DFT results

Sc3SiB6 (P2/m) by r²SCAN => modulus of rigidity (G) 157 GPa, tensile modulus 362 GPa
Sc2GeTe (Cmcm) by r²SCAN => surface energy weighted by Wulff facet area fractions 0.29 J/m2, proportion of the equilibrium particle surface occupied by the dominant facet type 70 %, Wulff shape flatness 4.84, elongation of the crystal's equilibrium form 1.01, Wulff shape sphericity Ψ 0.61, E_form (5 nm NP) -1.030 eV atom⁻¹
YPt6O8 (Pm-3, #200), slab: large by r²SCAN (remark: +0.62 eV and −0.62 eV on other faces) => r2SCAN adsorption energy of H relative to that of S 0.30 eV
SrGa4 (I4/mmm, #139) by r²SCAN => volume 21 Å^3/atom [experiment: volume 21.19 Å³/atom (diffraction)]
Sc10Pt4Cu3Ag3Sn6Sb4 (P2) by r²SCAN => compression modulus 99 GPa
Ca2Ta2O7 (Fd-3m) by r²SCAN => direction-averaged CLTE at 300 K (full QHA with r2SCAN) 7.3 ×10⁻⁶ K⁻¹, fraction of the positive contribution to thermal expansion canceled by modes with negative Grüneisen parameters at 300 K (r2SCAN) 1 %
NbPd2Pt (I-4m2, #119) by r²SCAN => volume 15 Å^3/atom
MgZrN2 (I41/amd, #141) by HSE06 => calculated min. direct gap 1.60 eV, calculated electronic band gap Eg with SOC included 1.57 eV
Y2RhAs2 (P63/mmc, #194), (10-14) facet by r²SCAN => WF 3.5 eV
Mg4CdO5 (P21/m, #11) by r²SCANh => calculated E_gap 3.0 eV
Co3AlSi5 (C2/c, #15) by r²SCAN => modulus of rigidity (G) 63 GPa, tensile modulus 169 GPa
Zr6GeSi (P-4, #81), (201) facet by r²SCAN => γ_surf 2.0 J/m2